{"formula": "La3TaO7", "sg": "No. 63", "case": "on the lattice of Y3TaO7", "xc": "r²SCAN", "lowest optical phonon at the zone centre (negative if imaginary) [cm⁻¹]": 59.23, "mean electronic relative permittivity": 4.584, "long-wavelength refractive index (mean over directions)": 2.141}
{"formula": "γ-InSe", "xc": "rev-vdW-DF2", "lowest optical phonon at the zone centre (negative if imaginary) [cm⁻¹]": 37.91, "mean lattice thermal conductivity at 300 K [W/(m K)]": 6.854, "lattice thermal conductivity across the c axis at 300 K [W/(m K)]": 9.543, "lattice thermal conductivity along the c axis at 300 K [W/(m K)]": 1.475, "mean lattice thermal conductivity at 300 K with a single isotope of each element [W/(m K)]": 6.978, "measured": "thermal conductivity 8.5 W/(m K) (in the basal plane, 295 K, beam-offset time-domain thermoreflectance), thermal conductivity 0.76 W/(m K) (along c, 295 K, time-domain thermoreflectance)"}
{"formula": "Y2C electride", "case": "+1.6% biaxial strain in the (0001) plane, other dimensions held", "xc": "BEEF-vdW", "lowest optical phonon at the zone centre (negative if imaginary) [cm⁻¹]": 123.3}
{"formula": "B11 TiAg", "sg": "P4/nmm", "case": "+1.6% uniaxial strain along [110]", "xc": "HISS", "lowest optical phonon at the zone centre (negative if imaginary) [cm⁻¹]": 88.30}
{"formula": "La2AgCu3", "sg": "Pmm2", "xc": "PET-OMat-S (machine-learned potential)", "lowest optical phonon at the zone centre (negative if imaginary) [cm⁻¹]": 61.04}
{"formula": "BaNiSn3", "sg": "I4mm", "xc": "r²SCAN", "lowest optical phonon at the zone centre (negative if imaginary) [cm⁻¹]": 77.30}
{"formula": "CaMgZn2Cd", "sg": "No. 119", "xc": "r²SCAN", "lowest optical phonon at the zone centre (negative if imaginary) [cm⁻¹]": 94.96}
{"formula": "AlGe2Sb", "sg": "I-42d", "case": "on the lattice of GaGe2Sb", "xc": "PBEsol", "lowest optical phonon at the zone centre (negative if imaginary) [cm⁻¹]": 54.08}
{"formula": "Cd3Be2SeTe4", "sg": "No. 119", "xc": "r²SCAN", "lowest optical phonon at the zone centre (negative if imaginary) [cm⁻¹]": 25.05}
{"formula": "KClF2", "sg": "No. 166", "xc": "PET-MAD-S 1.6 (machine-learned potential)", "lowest optical phonon at the zone centre (negative if imaginary) [cm⁻¹]": 83.69}
{"formula": "wurtzite CdSe", "sg": "P63mc", "xc": "PBEsol", "lowest optical phonon at the zone centre (negative if imaginary) [cm⁻¹]": 31.08}
{"formula": "BaSr2AlO", "sg": "P4/mmm", "xc": "SOGGA", "lowest optical phonon at the zone centre (negative if imaginary) [cm⁻¹]": 63.86}
{"formula": "MgGe4O9", "sg": "No. 5", "xc": "MACE-MPA-0 (machine-learned potential)", "lowest optical phonon at the zone centre (negative if imaginary) [cm⁻¹]": -96.27}
{"formula": "Ga2AlP2As", "sg": "No. 8", "xc": "PET-OMAD-S (machine-learned potential)", "lowest optical phonon at the zone centre (negative if imaginary) [cm⁻¹]": 61.09}
{"formula": "dreyerite (BiVO4)", "case": "+0.75% biaxial strain in the (001) plane", "xc": "HSE06", "lowest optical phonon at the zone centre (negative if imaginary) [cm⁻¹]": 34.58}
{"formula": "NaGeCl3", "sg": "No. 161", "xc": "r2SCAN+D3(BJ)-ATM", "lowest optical phonon at the zone centre (negative if imaginary) [cm⁻¹]": 35.54, "mean electronic relative permittivity": 2.864, "long-wavelength refractive index (mean over directions)": 1.692, "birefringence (extraordinary less ordinary index)": -0.025}